Task: estimate the r2SCAN meta-GGA result for Ti3Ni4 (space group R-3).
Answer: mean atomic volume 12.8 Å³/atom
Experimentally, it has a volume of 13.03 Å³/atom (293 K, diffraction).

Task: estimate the r2SCAN meta-GGA result for Hf2TiSi2 (space group P4/mbm).
Answer: mean atomic volume 17.2 Å³/atom